1. LiLa2CuO2S2 (P-4m2): HSE06 hybrid DFT calculated smallest direct gap 3.402 eV, hole mass (harmonic mean over directions) 0.767 m_e
2. Sr6Ca6SnSi5 (P-6), +1.5% biaxial strain in the (0001) plane: r2SCAN meta-GGA calculated band gap 0.00 eV
3. NbIrCoAl (P4_2/mmc, tetragonal): PET-OMat-S (machine-learned potential) elastic constant C44 89.38 GPa, Poisson's ratio (Hill average) 0.351, longitudinal speed of sound in a polycrystal 5.113 km/s, transverse speed of sound in a polycrystal 2.453 km/s, elastic Debye temperature 335.9 K
4. Ta3W2Ni (Cmmm, orthorhombic): DFT (PBEsol) calculated band gap 0.00 eV
5. MgNi2O5 (Cmcm, orthorhombic), AFM stacking of FM (110) layers: HSE06 hybrid DFT net moment 0.02 μB/atom
6. hexasodium disilicate (P2/c, monoclinic), -1% isotropic strain within the (001) plane: DFT (PBEsol) mean electron mass 0.46 m_e
7. AgTlBr2Cl2 (Cm, monoclinic): HSE06+D3 density 5.329 g/cm³, mean distance to the nearest neighbour 2.639 Å, lattice constant a 13.70 Å, lattice constant b 4.055 Å, lattice constant c 6.921 Å, β of the conventional cell 118.3 °
8. Cd3In2Al (Cmmm), -2.4% biaxial strain in the (001) plane: r2SCAN meta-GGA density of states within about 0.2 eV of the Fermi level 0.339 states/eV per atom, mean in-plane stress, positive in tension -2.013 GPa
9. K2SrCdSb2 (P-4m2, tetragonal): DFT (PBEsol) shear modulus (Hill average) 11.26 GPa, Young's modulus (Hill average) 28.72 GPa, elastic constant C11 41.31 GPa, elastic constant C12 12.14 GPa, elastic constant C13 12.65 GPa
10. SrAg4Zn (P-6m2, hexagonal), +2% isotropic strain within the (0001) plane: optB88-vdW (remark: doubtful) density of states within about 0.2 eV of the Fermi level 0.427 states/eV per atom
11. Na4HgP2 (R-3m, rhombohedral), uniaxial strain ε = +1.5% along [0001]: PET-OMat-S+D3(BJ) (machine-learned potential) volume 25.3 Å³/atom; vs observed: unstrained Na4HgP2 (R-3m): volume = 26.32 Å³/atom (diffraction)
12. Fe7GaAl4 (P-3m1, trigonal): PBEsol+DMFT largest lasting moment of a d shell in the paramagnet 1.591 μB, largest instantaneous moment of a d shell 2.229 μB
13. La2CrIr3P4 (P-4m2, tetragonal): HSE06 hybrid DFT calculated band gap 0.00 eV
14. TiMo3 (Immm): HSE06 hybrid DFT energy of formation -0.10 eV/atom
15. Nb2N (I41/amd): HSE06 hybrid DFT density of states within about 0.2 eV of the Fermi level 0.360 states/eV per atom
16. TiMoS2Se2 (P3m1), +3% uniaxial strain along [11-20]: DFT-LDA density of states within about 0.2 eV of the Fermi level 0.298 states/eV per atom, energy relative to the unstrained cell 7.599 meV/atom, uniaxial stress, positive in tension 4.274 GPa